Simulation summary

Compound, Symmetry, System, Method, Remark, Calculated direct band gap [eV], experiment
alpha-K2Hg3Sn2S8, -, geometry: r2SCAN-rVV10, DD-r2SCANH with spin-orbit coupling, -, 3.45, -
defect chalcopyrite mercury indium selenide, -, geometry: r2SCAN-rVV10, PBEsol-1/2, -, 1.62, band gap = 1.58 eV (experimental column of Table 2)
huntite-type yttrium aluminium borate, -, -, HSEsol, -, 7.41, optical gap = 7.5 eV (ultraviolet transmission cutoff)
antifluorite Na2S, Fm-3m, -, PBE0, -, 4.19, -
β-uranyl oxide, -, -, vdW-DF2, -, 1.37, band gap = 2.17 eV (experimental value quoted from Idriss)
rutile-type iron difluoride, -, -, vdW-DF-cx, -, 0.33, -
wurtzite beryllium monoxide, P6_3mc, -, BEEF-vdW, -, 7.57, band gap = 10.6 eV
orthorhombic In2Te3 (indium sesquitelluride), Imm2, -, "HSE06, corrected for spin-orbit coupling", -, 0.88, In2Te3 (F-43m): smallest direct gap = 1.14 eV (298 K)
orthorhombic CdSb (cadmium monoantimonide), Pbca, geometry: r2SCAN-rVV10, LC-ωPBE, -, 4.70, -
zincblende boron antimonide, -, single point on the r2SCAN geometry, "G0W0@r2SCAN, plus r2SCAN's shift by spin-orbit coupling", -, 3.09, -
orthorhombic PdSe2, Pbca, on the r2SCAN structure, r2SCAN0, -, 2.34, -
SrHfO3, Pnma, on the r2SCAN structure, QSGW, -, 7.97, "SrHfO3 (Pnma): band gap = 6.1 eV (film, spectroscopic ellipsometry)"
PbBiO2Cl, Cmcm, on the r2SCAN structure, B3LYP, -, 3.58, "optical gap = 2.45 eV (at an unstated temperature, by diffuse reflectance, on a powder)"
TbMnO3, Pnma, -, RPBE, 4f levels left out, 1.05, "smallest direct gap = 1.7 eV (single crystal, 295 K, ellipsometry)"
PbF2, Fm-3m, -, r2SCAN0, -, 6.93, band gap = 5.0 eV (cubic)
monoclinic WO3, P21/c, -, r2SCAN0, -, 4.03, "smallest direct gap = 3.5 eV (direct optical gap, photoelectrochemical)"